{"compound": "AuHfN", "space_group": "I4/mmm", "method": "DFT-PBEsol", "average volume per atom [Å^3/atom]": 15.9}
{"compound": "Ni5Mo", "space_group": "P-62m", "method": "DFT-PBEsol", "average volume per atom [Å^3/atom]": 11.1}
{"compound": "CaSr2BaO4", "space_group": "P4/mmm", "method": "rSCAN", "average volume per atom [Å^3/atom]": 17.6}
{"compound": "Ta2CoNi5Al4", "space_group": "I4/mmm", "method": "MACE-MPA-0 (machine-learned potential)", "average volume per atom [Å^3/atom]": 12.7}
{"compound": "Rh4InSn6", "space_group": "I-42m", "method": "DFT-PBEsol", "average volume per atom [Å^3/atom]": 20.7}
{"compound": "TiSnO3", "space_group": "P2_1/m", "method": "DFT-r2SCAN", "average volume per atom [Å^3/atom]": 14.5}
{"compound": "Al2Cu3Ag", "space_group": "P3m1", "method": "DFT-PBEsol", "average volume per atom [Å^3/atom]": 13.6}
{"compound": "SrLiCuO2", "space_group": "P-4m2", "method": "DFT-HSE06", "average volume per atom [Å^3/atom]": 14.3}
{"compound": "lithium superoxide", "space_group": "Pbca", "measured": "LiO2 (Fm-3m): volume = 8.59 Å³/atom (diffraction)", "method": "DFT-PBEsol", "average volume per atom [Å^3/atom]": 9.4}
{"compound": "RhV", "space_group": "Cmmm", "measured": "RhV (P4/mmm): volume = 13.58 Å³/atom (diffraction)", "method": "PET-OMat-S (machine-learned potential)", "average volume per atom [Å^3/atom]": 13.7}
{"compound": "Ti2Ta4Nb", "space_group": "P-1", "method": "DFT-r2SCAN", "average volume per atom [Å^3/atom]": 17.8}
{"compound": "Al2In3BAs6", "space_group": "Cm", "method": "SOGGA11", "average volume per atom [Å^3/atom]": 23.8}
{"compound": "Mo5Sc", "space_group": "Cmmm", "method": "r2SCAN+SOC", "average volume per atom [Å^3/atom]": 16.2}
{"compound": "SrCu4Ga4", "space_group": "I4/m", "method": "DFT-r2SCAN", "average volume per atom [Å^3/atom]": 17.6}
{"compound": "CdZnHfMg", "space_group": "Pmmm", "method": "DFT-r2SCAN", "average volume per atom [Å^3/atom]": 19.0}
{"compound": "BaPtAuBiSb", "space_group": "P21/m", "method": "DFT-r2SCAN", "average volume per atom [Å^3/atom]": 26.5}
{"compound": "AuNaKAsO4", "space_group": "I-4", "method": "DFT-r2SCAN", "average volume per atom [Å^3/atom]": 15.2}
{"compound": "BiMg2PO6", "space_group": "Cmcm", "measured": "BiMg2PO6 (Pnma): volume = 12.25 Å³/atom (diffraction)", "method": "MACE-MPA-0 (machine-learned potential)", "average volume per atom [Å^3/atom]": 12.8}
{"compound": "AgAu7PtPd2", "space_group": "Cm", "method": "DFT-r2SCAN", "average volume per atom [Å^3/atom]": 16.8}
{"compound": "Ti3Te", "space_group": "Pm-3m", "method": "r2SCAN+SOC", "average volume per atom [Å^3/atom]": 17.6}
{"compound": "Pd8Pt4Zr3Hf", "space_group": "I4/mmm", "method": "DFT-PBEsol", "average volume per atom [Å^3/atom]": 15.7}
{"compound": "Sc4Y2P2As3Sb", "space_group": "Cm", "method": "DFT-PBEsol", "average volume per atom [Å^3/atom]": 21.3}
{"compound": "Pt2ThB2C", "space_group": "I4/mmm", "method": "DFT-r2SCAN", "average volume per atom [Å^3/atom]": 13.3}
{"compound": "GaHgTeI", "space_group": "P3m1", "method": "rVV10", "average volume per atom [Å^3/atom]": 34.4}
{"compound": "SiGe", "space_group": "P4_122", "method": "DFT-PBEsol", "average volume per atom [Å^3/atom]": 21.3}
{"compound": "Ir3Co3Ti2", "space_group": "R-3m", "method": "DFT-HSE06", "average volume per atom [Å^3/atom]": 12.8}
{"compound": "Pt4V", "space_group": "I4/m", "method": "MEAM (force field)", "average volume per atom [Å^3/atom]": 14.7}
{"compound": "K2TeBr4I2", "space_group": "C2/m", "method": "DFT-r2SCAN", "average volume per atom [Å^3/atom]": 38.0}
{"compound": "MgCdO2", "space_group": "P1", "method": "MACE-MPA-0 (machine-learned potential)", "average volume per atom [Å^3/atom]": 14.4}
{"compound": "rutile tin(IV) oxide", "space_group": "P4_2/mnm", "measured": "volume = 11.92 Å³/atom (diffraction)", "method": "DFT-PBEsol", "average volume per atom [Å^3/atom]": 12.2}
{"compound": "NbNiSi", "space_group": "Pnma", "method": "SevenNet-l3i5 (machine-learned potential)", "average volume per atom [Å^3/atom]": 13.7}
{"compound": "MoTi3C3N", "space_group": "Cm", "method": "GFN1-xTB (tight binding)", "average volume per atom [Å^3/atom]": 9.9}